Simulation summary

When Mg4In2O6(O2) (P-1) is calculated with r2SCAN, the density is 4.89 g/cm³, the energy above competing phases is 119 meV/atom and the cohesive energy is 4.70 eV/atom.

When Zn3MnO4 (P3m1) is calculated with r²SCAN+U, the net moment is 0.0 μB per atom.

We ran r2SCAN on Ti5Ni8Al3 (Pm-3m) and found that its volume is 13 Å³ per atom.

We ran r2SCAN on LiSiBO4 (R3) and found that its volume is 9 Å³ per atom. When LiSiBO4 (I-4) is measured, the volume is 9.29 Å³/atom (diffraction).

We ran r²SCAN+rVV10 on Tl2Sb2Te (R-3m) and found that its density is 7.90 g/cm³, its cohesive energy is 2.72 eV/atom and its states at Fermi level is 0.098 per eV per atom.

When CdOI2 (Pc) (spin-unpolarized) is calculated with r²SCAN+rVV10, the density is 5.56 g/cm³ and the cohesive energy is 2.43 eV/atom.

When Ba2Ge2Bi (P2_1/c) is calculated with r2SCAN, the volume is 37 Å³ per atom.

When Mg2NiSn (F-43m) is calculated with r²SCAN+rVV10, the net moment is 0.0 μB per atom.

When RhIr2S4 (Fd-3m) is calculated with HSE06, the computed band gap is 0.8 eV.

When ScCr2Co (F-43m) is calculated with r2SCAN, the net moment is 0.1 μB per atom.

We ran r2SCAN on Ti4Fe3Ir2Sb3 (R3m) and found that its density is 9.21 g/cm³, its cohesive energy is 5.04 eV/atom and its states at Fermi level is 0.389 per eV per atom.

When a (11-20) slab of Li4Pm2TlAl (R-3m) is calculated with r2SCAN, the work function is 3.0 eV.